SbBN2 (P3m1); PET-MAD-S 1.6 (machine-learned potential) (remark: doubtful: it includes the strain energy of another functional's geometry); formation enthalpy: 0.45 eV/atom
BAlN$_2$ (P3m1); GGA-PBE; low-frequency dielectric constant: 9.7
rock-salt NbN; GGA-PBE; electronic DOS in a window of about ±0.2 eV centered on the Fermi energy: 0.501 states/eV per atom; modulus of rigidity (Hill average): 124.6 GPa; Young's modulus (Voigt–Reuss–Hill average): 329.5 GPa; elastic stiffness constant C$_{12}$: 141.5 GPa; elastic stiffness constant C$_{44}$: 74.54 GPa; v$_t$ (polycrystal): 3.891 km s⁻¹; vs experiment: shear modulus 165 GPa (Voigt average of elastic constants measured by neutron scattering), Young's modulus 360 GPa (cubic, 298 K), C12 134 GPa (295 K, neutron scattering), C44 117 GPa (295 K, neutron scattering); NbN (hexagonal epsilon-NbN, P63/mmc): transverse speed of sound 4.91 km/s (ceramic, 300 K, ultrasonic interferometry)
half-Heusler DyPtBi; GGA-PBEsol; calculated band gap: 0.00 eV
Li$_4$CaCdSn$_2$ (R$\bar{3}$m); GGA-PBEsol (remark: without LO-TO splitting); highest phonon wavenumber at q = 0 (without LO–TO splitting): 372 cm-1
CdNi$_2$O$_4$ (I4$_1$/amd); BLYP (remark: doubtful: it includes the strain energy of another functional's geometry); energy relative to the Fd$\bar{3}$m phase: -0.49 meV per atom
Ba3HfTi2O9 (Pmm2), +2.4% biaxial strain in the (100) plane; GGA-PBE; volume: 14.3 Å3/atom
SnGe$_2$Si$_3$N$_8$ (Pm), +2.4% biaxial strain in the (010) plane, other dimensions held; GGA-PBE (remark: without LO-TO splitting); highest phonon wavenumber at q = 0 (without LO–TO splitting): 960 cm-1
SbNbO$_4$ (P2$_1$/c); GGA-PBE; calculated smallest valence-to-conduction band gap at the same k-point: 1.990 eV; vs experiment: SbNbO4 (Pna21): band gap 3.1 eV (powder, diffuse reflectance)
TaTe$_2$, sheet; r2SCAN meta-GGA; work function: 4.47 eV
WNbSe$_3$Te (P3m1); rev-vdW-DF2; ρ: 7.946 g/cc; average nearest-neighbor distance: 2.610 Å; length of lattice vector a: 3.436 Å; c-axis length: 13.11 Å; avg. NN distance at the Nb site (6 neighbors): 2.604 Å
Cd2SeTe (P3m1); MACE-MPA-0 (machine-learned potential); elastic stiffness constant C$_{44}$: 10.48 GPa; Poisson's ratio ν$_H$ in the Hill approximation: 0.343; speed of sound (longitudinal, polycrystalline): 3.143 km s⁻¹; v$_t$ (polycrystal): 1.537 km s⁻¹; Debye temperature (elastic): 159.4 K
MnFeNi$_2$ (Pmm2); MACE-MPA-0 (machine-learned potential); incompressibility: 150 GPa
Na$_4$MgFe$_3$F$_{12}$ (Im$\bar{3}$m); PBE+U; volume: 13.6 Å3/atom
rock-salt NaCl (Fm-3m), -3% uniaxial strain along [111]; PET-OMat-S (machine-learned potential); volume: 22.8 Å3/atom; vs experiment: unstrained NaCl (Fm-3m): volume 21.99 Å³/atom (293 K, diffraction)
Hf$_2$ZrNbN$_4$ (Cmmm), -4.5% uniaxial strain along [001]; PET-OMAD-S (machine-learned potential); volume: 11.0 Å3/atom